DFT results

| compound | symmetry | functional | result | observed |
|---|---|---|---|---|
| Ca2ZnSi2O7 | P-421m, no. 113 | DFT (PBEsol) | formation energy from the elements -2.81 eV per atom | - |
| wurtzite indium mononitride | - | r2SCAN meta-GGA | cell volume per atom 15.6 Å^3/atom | volume 15.39 Å³/atom (diffraction) |